Computed values

Formula & Symmetry & System & Method & Remark & Result & measured \\
\hline
SrMgTi2O6 & Fm-3m & - & RPBE & - & average volume per atom 12.1 Å³/atom & - \\
MoReS4 & Pmma & +3% uniaxial strain along [010] & LDA & - & theoretical band gap 0.00 eV & - \\
Sr2ZrTiO6 & P4mm & - & PBE & doubtful & CBM effective mass 0.73 m₀ & - \\
Cu2Cd3P10 & R3m & +1% uniaxial strain along [1-100] & PET-OMat-S (machine-learned potential) & - & average volume per atom 20.0 Å³/atom & - \\
SrSc2SnO6 & R32 & at 4 GPa & PBE & - & unit cell dimension a 5.641 angstrom; c-axis lattice parameter 14.04 angstrom; ρ 5.050 g/cm3; mean nearest-neighbour (NN) spacing 2.042 angstrom; minimum distance from O to its nearest neighbors 2.000 angstrom; longest O–neighbour distance in the first coordination sphere 2.211 angstrom & - \\
spinel sodium molybdate & - & -0.5% uniaxial strain along [001] & LAK & doubtful & CBM effective mass 4.80 m₀ & - \\
Nb6BiSb & Pm-3 & - & PBEsol & doubtful & density of states within about 0.2 eV of the Fermi energy 0.446 states/eV per atom & - \\
Ag3CuPd2Sn2 & Amm2 & on the lattice of Ag3CuNi2Sn2 & PBEsol & - & theoretical band gap 0.00 eV & - \\
InGaAl3As5 & R3m & - & PET-MAD-S 1.6 (machine-learned potential) & - & formation energy per atom -0.52 eV/atom & - \\
ordered Hf0.5Ti0.5O2 & Pmn21 & +1.5% biaxial strain in the (001) plane & PBEsol & - & total energy per atom referenced to zero strain 2.554 meV atom⁻¹; average of the two in-plane principal stresses (tension taken as positive) 1.556 GPa & - \\
magnesium tin nitride & P-6m2 & - & PBE+D3(BJ) & doubtful & density of states within about 0.2 eV of the Fermi energy 0.037 states/eV per atom & - \\
ordered Sn0.5Si0.5O2 & Pc & -2% biaxial strain in the (001) plane & r2SCAN & - & CBM effective mass 0.59 m₀ & - \\
BiSb3Se3Te3 & R3m & - & GW (G0W0@PBE) & - & theoretical band gap 0.30 eV & - \\
Mg4CdZnO6 & P-3m1 & +2% uniaxial strain along [11-20], other dimensions held & PBEsol & - & mh* (harmonic average over directions) 1.240 m₀; total energy per atom referenced to zero strain 3.215 meV atom⁻¹; σ (uniaxial, tension positive) 5.399 GPa & - \\
tin monosulfide & - & two-dimensional structure & PBEsol & - & lowest optical phonon frequency at Γ (imaginary shown as negative) 45.05 1/cm & - \\
Fe3CoMn2 & P3m1 & - & PBE & - & theoretical band gap 0.00 eV & - \\
marcasite-type ruthenium diantimonide & - & +2% biaxial strain in the (001) plane, other dimensions held & B3LYP & - & theoretical band gap 1.09 eV & unstrained RuSb2 (Pnnm): band gap = 0.33 eV (electrical transport) \\
HfVSe4 & Pc & - & HSEsol & - & theoretical band gap 0.00 eV & - \\
Zn4SnSe5 & I4/mmm & - & PBEsol & - & density of states within about 0.2 eV of the Fermi energy 0.194 states/eV per atom & - \\
Al & Fm-3m & - & LDA & - & average volume per atom 15.6 Å³/atom & volume = 16.41 Å³/atom (diffraction) \\
ScInN2 & Pmn21 & +2.4% uniaxial strain along [001] & r2SCAN & - & static εr 11.9 & - \\
ScAuSn & F-43m & on the lattice of LuAuSn & PBEsol & doubtful: the gap is so narrow that the bands may be crossed or inverted & theoretical band gap 0.13 eV & - \\
Ba2Cd2BiAsF2 & P4mm & - & PBE & - & theoretical band gap 0.48 eV & - \\
BAlSb2 & P-4m2 & - & PET-OMat-S (machine-learned potential) & - & G_Hill 37.48 GPa; E_VRH 94.87 GPa; C11 114.1 GPa; C12 34.13 GPa; C13 49.13 GPa; C33 115.5 GPa & - \\
In2GaYN4 & Pm & +2% uniaxial strain along [001], other dimensions held & GW (G0W0@PBE) & - & theoretical band gap 1.07 eV & - \\
MoRu & R-3m & - & PET-OMat-S (machine-learned potential) & - & formation energy per atom 0.13 eV/atom & - \\
PdTiGe & P4/nmm & - & SevenNet-l3i5 (machine-learned potential) & - & average volume per atom 16.4 Å³/atom & PdTiGe (P-62m): volume = 15.52 Å³/atom (293 K, diffraction) \\
cubic SrHfO3 & Pm-3m & at 4.5 GPa & r2SCAN & - & unit cell dimension a 4.085 angstrom; ρ 7.654 g/cm3; mean nearest-neighbour (NN) spacing 2.212 angstrom; ⟨d⟩ from the Hf site to its 6 NNs 2.042 angstrom & SrHfO3 (E2_1 (perovskite type), Pm-3m) at ambient pressure: a = 4.08 Å (listed as cubic, diffraction); SrHfO3 (perovskite) at ambient pressure: density = 7.74 g/cm³ (from unit-cell volume) \\
In2GaAlN4 & Cm & - & PBEsol & - & theoretical Eg (direct) 0.839 eV & - \\
BiAsS3 & - & sheet & PBE & - & electron affinity 5.14 eV & - \\
HfMoNi & Imma & - & SevenNet-0 (machine-learned potential) & - & formation energy per atom -0.34 eV/atom & - \\
Nb3ZrO8 & Cmmm & +3.6% biaxial strain in the (010) plane & r2SCAN & - & average of the two in-plane principal stresses (tension taken as positive) 18.14 GPa & - \\